First-principles data

Nb2PbBaN2O4 (I4mm) | MACE-MPA-0 (machine-learned potential) (remark: doubtful: it relaxed to a cell whose proportions differ from the given one's by over 8%) | frequency of the highest optical mode at Γ in the computed cell: 861.7 1/cm | enthalpy of mixing ΔH_mix from the I4cm end members PbNbNO2 and BaNbNO2: 1.545 meV atom⁻¹
Zn3PCl3 (Pm) | r2SCAN | average Zn-site bond length (4 nearest neighbors): 2.364 angstrom
Al3P2As (C222) | HISS | computed direct gap Eg,dir: 2.493 eV
MoGeO2 (R-3m), -1% uniaxial strain along [11-20] | LDA | ⟨vF⟩: 6.213 10⁵ m/s
InTl2Cs3O6 (C2/m) | LDA | volume: 17.3 Å³/atom
YAlGa (P-6m2) | PBEsol (remark: doubtful: it relaxed to a cell whose proportions differ from the given one's by over 8%) | volume: 19.9 Å³/atom
CaIrAg (Imma) | r2SCAN | density: 9.741 g cm⁻³ | mean distance to the closest neighbouring atom: 2.832 angstrom | cell length a: 5.268 angstrom | length of lattice vector b: 5.501 angstrom | unit cell dimension c: 8.006 angstrom | average Ag-site bond length (12 nearest neighbors): 2.978 angstrom
Ag4NaCl5 (I4/mmm), +0.75% uniaxial strain along [001] | HISS+SOC | computed direct gap Eg,dir: 4.651 eV | elastic strain energy: 0.146 meV atom⁻¹ | longitudinal stress in uniaxial tension (+) or compression (−): 0.278 GPa
NiAuYGe2 (I-4m2) | PET-OMat-S (machine-learned potential) | ΔHf: -0.54 eV atom⁻¹
Au | r2SCAN | volume: 17.5 Å³/atom [experiment: volume = 16.96 Å³/atom (diffraction)]
Cu2Si (Fm-3m) | r2SCAN | ΔHf: 0.07 eV atom⁻¹
Li (Im-3m), -2.4% uniaxial strain along [001] | r2SCAN | density: 0.547 g cm⁻³ | mean distance to the closest neighbouring atom: 3.014 angstrom | shortest Li nearest-neighbour distance: 3.014 angstrom | longest Li bond length in the first coordination shell: 3.014 angstrom | mean transverse normal strain: 1.329 % [experiment: unstrained Li (Im-3m): density = 0.534 g/cm³ (at STP)]
ZnBe2MgS4 (P-42m) | rSCAN | volume: 17.5 Å³/atom
Mo3NbSe2Te6 (P3m1) | rVV10 | electronic DOS in a window of about ±0.4 eV centered on the Fermi energy: 0.342 states/eV per atom | degree of spin polarisation around EF: -3.85 % | Hill shear modulus: 24.88 GPa | aggregate Young's modulus Y (VRH): 62.08 GPa | elastic stiffness coefficient c11: 116.7 GPa | elastic stiffness coefficient c12: 32.64 GPa
Zr2SiGeO8 (I-4m2) | QSGW | computed energy band gap: 8.14 eV
CuPd3 (I4/mmm) | HSE06 | volume: 14.3 Å³/atom
IrCu2Ga (P4/mmm) | r2SCAN | ΔHf: -0.21 eV atom⁻¹
wurtzite ZnO (P63mc), -0.5% uniaxial strain along [1-100] | r2SCAN+D3(BJ) | elastic strain energy: 0.105 meV atom⁻¹ | longitudinal stress in uniaxial tension (+) or compression (−): -0.572 GPa
YCaSe2 (P4/mmm) | r2SCAN | volume: 24.7 Å³/atom
BaCu2 (Fd-3m) | PET-OMAD-S (machine-learned potential) | volume: 19.9 Å³/atom
TaMoW2 (Fm-3m) | optB88-vdW | bulk modulus B: 267 GPa
PtCr3N (Pm-3m) | PBEsol+DMFT (remark: not the ground state) | maximum PM-phase persistent d-shell moment: 0.903 μ_B | maximum equal-time d-shell moment: 2.244 μ_B | mass enhancement factor: 1.945
In2BiTe (R-3m) | PBEsol | ΔHf: -0.11 eV atom⁻¹
ZnMg2O3 (I4/mmm) | r2SCAN | ΔHf: -2.55 eV atom⁻¹